First-principles data

Calculations on Pt1 Si1 Ti1 (F-43m) (at 6 gigapascals) with LDA yield a volume of 15.8 Å³/atom.
With HSEsol+SOC, we obtain for Br1 H1 O1 Pb1 (P6_3mc) a volume of 19.5 Å³/atom.
With r²SCAN, we obtain for RuB2 (Pmmn) (+0.5% biaxial strain in the (100) plane) a volume of 9.0 Å³/atom. Experimentally, unstrained RuB2 (Pmmn) has a volume of 8.97 Å³/atom (diffraction).
Calculations on CdAl4P4Te (R3m) with r²SCAN yield a volume of 22.8 Å³/atom.
Calculations on MoRu4Co (R3) (+1.6% biaxial strain in the (0001) plane) with PBEsol yield a volume of 13.4 Å³/atom.
With HSE06, we obtain for HfTiGe4 (Amm2) a volume of 16.9 Å³/atom.
Calculations on Pd1 Rh1 Ti4 (P4/mmm) ((001) in-plane biaxial strain of -1%) with OFR2 yield a volume of 15.3 Å³/atom.
With LDA, we obtain for Al1 Bi1 H1 K1 (P3m1) a volume of 24.3 Å³/atom.
With PBEsol, we obtain for Ag2 Al1 Au2 (I4/mmm) a volume of 16.4 Å³/atom.
Calculations on ordered GaP0.25As0.5Sb0.25 (I-4) with SevenNet-0+D3(BJ) (machine-learned potential) yield a volume of 23.2 Å³/atom.
Calculations on Ti2Sn (P63/mmc) with HSE12 yield a volume of 17.8 Å³/atom. Experimentally, it has a volume of 17.81 Å³/atom (diffraction).
Calculations on Ag1 Pd1 Sn2 (P4/mmm) with PET-MAD-S 1.6 (machine-learned potential) yield a volume of 20.4 Å³/atom.